r²SCAN run on SnMgK₂Te₄ (I4̄2m) finished: total magnetic moment per atom = 0.00 μ_B/atom
r²SCAN run on ThAuAl2 (Cmcm) finished: K0 = 113 GPa
r²SCAN run on ScVO4 (P2/c) finished: volume = 10.2 A^3/atom; vs lab value: ScVO4 (I41/amd): volume 11.72 Å³/atom (diffraction)
r2SCAN+rVV10 run on AgIn4AlSe8 (P-42m) finished: formation enthalpy = -0.68 eV/atom
r²SCAN run on Bi2SiO5 (Cmc21), no spin finished: volume = 14.0 A^3/atom
r2SCAN+rVV10 run on BiInRb (P4/nmm) finished: D_calc = 5.74 g/cm3, E_hull (compound itself excluded from the hull) = 45 meV/atom, atomisation energy per atom = 2.39 eV/atom, electronic DOS g(EF) = 0.29 per eV per atom
r2SCAN+rVV10 run on ordered Hg₀.₅Cd₀.₅S (I4̄2d) finished: D_calc = 6.19 g/cm3, E_hull (compound itself excluded from the hull) = 26 meV/atom, atomisation energy per atom = 2.54 eV/atom
HSE run on ZnMnTe2 (R3m) finished: calculated min. direct gap = 2.32 eV; vs lab value: ZnMnTe2 (alloy, F-43m): optical gap 2.0 eV (UV-vis-NIR absorption edge)
HSE run on Pb₃GeO₅ (P2₁) finished: total magnetic moment per atom = 0.00 μ_B/atom
r²SCAN run on Ta2Ru3Pd3 (Pmmm) finished: D_calc = 13.84 g/cm3, E_hull (compound itself excluded from the hull) = 52 meV/atom, atomisation energy per atom = 6.21 eV/atom, electronic DOS g(EF) = 0.61 per eV per atom
r2SCAN+rVV10 run on B2 PdCa, (211) surface finished: surface energy σ = 0.96 J/m2
r²SCAN run on ordered Cd₀.₂Zn₀.₈Te (P3m1) finished: formation enthalpy = -0.55 eV/atom
r²SCAN run on MnAg₂₄Sb₇O₃₂ (C2) finished: formation enthalpy = -0.78 eV/atom
r2SCANh run on Bi7InTi16O44 (P1) finished: calculated band gap with SOC = 3.36 eV, D_calc = 6.13 g/cm3, E_hull (compound itself excluded from the hull) = 18 meV/atom
r²SCAN run on YLa₂As₂ (R3̄m) finished: total magnetic moment per atom = 0.00 μ_B/atom
r²SCAN run on CrYOSe₂ (C2/m) (remark: the magnetic order is undecided) finished: max. atomic moment = 2.88 Bohr magnetons, μ0M = 0.00 T, E(lowest non-FM order) − E(FM) = -1 meV per magnetic atom
HSE06+D3 run on cubic GaP finished: volume = 19.7 A^3/atom; vs lab value: volume 20.24 Å³/atom (diffraction)
r²SCAN run on Ni₆Fe₅Ge (Immm) finished: volume = 11.3 A^3/atom
r²SCAN run on SrLa8MgSi6O26 (P3), (10-12) surface finished: surface energy σ = 1.10 J/m2
r²SCAN run on Bi₂AlTi₄ (I4/mcm) finished: D_calc = 7.40 g/cm3, E_hull (compound itself excluded from the hull) = -15 meV/atom, atomisation energy per atom = 4.17 eV/atom, electronic DOS g(EF) = 0.52 per eV per atom
HSE run on CsAgO (I4/mmm) finished: volume = 27.8 A^3/atom; vs lab value: volume 26.96 Å³/atom (diffraction)
r2SCAN+rVV10 run on SnAgYb (P6̄m2) (remark: the magnetic order is undecided) finished: total magnetic moment per atom = 0.00 μ_B/atom
HSE run on Zn₂AgBO₄ (I4̄2m) finished: calculated electronic band gap = 2.08 eV
r2SCAN+rVV10 run on Al₄GeSb₂Se (I4̄2m), (102) surface finished: surface energy σ = 0.79 J/m2